Calculated properties

Ag2Cu3Al5 (No. 8), -0.8% biaxial strain in the (100) plane | PET-OMAD-S (machine-learned potential) | mean atomic volume 15 Å^3/atom
VGaF3 (No. 221), +1% biaxial strain in the (001) plane | DFT (PBEsol) | mean atomic volume 14 Å^3/atom
Mn4CoAl5 (P4/mmm) | r2SCAN meta-GGA | mean atomic volume 13 Å^3/atom
In7Te10 (No. 155) | DFT (PBEsol) | mean atomic volume 35 Å^3/atom; vs experimental value: volume = 35.52 Å³/atom (diffraction)
GaAlSe3 (Cmc21) | rev-vdW-DF2 | mean atomic volume 24 Å^3/atom
PbSnCd2Se4 (No. 160) | DFT (PBEsol) | mean atomic volume 25 Å^3/atom
Ga4Al3In3P4Sb6 (No. 8), at 3 GPa | DFT (PBEsol) | mean atomic volume 26 Å^3/atom
TaMn2Ga (P4/mmm), +1.2% biaxial strain in the (001) plane | DFT-LDA | mean atomic volume 13 Å^3/atom
Fe2PtNi9 (Cmmm), +3% uniaxial strain along [001] | DFT (PBEsol) | mean atomic volume 11 Å^3/atom
Mg2TiPb (No. 123) | MACE-MPA-0 (machine-learned potential) | mean atomic volume 21 Å^3/atom
Fe2AgAl3 (No. 123) | HSE06 hybrid DFT | mean atomic volume 13 Å^3/atom
MnCo2InN (P4/mmm) | MACE-MPA-0 (machine-learned potential) | mean atomic volume 12 Å^3/atom
Rb2PbSe2O8 (No. 166) | OFR2 | mean atomic volume 16 Å^3/atom
TaPd (P4/nmm), +2% uniaxial strain along [100] | PET-OMat-S (machine-learned potential) | mean atomic volume 17 Å^3/atom
Cd3Zn2STe4 (R3m) | Stillinger-Weber (force field) | mean atomic volume 30 Å^3/atom
ZnGeO3 (No. 167) | DFT (PBEsol) | mean atomic volume 10 Å^3/atom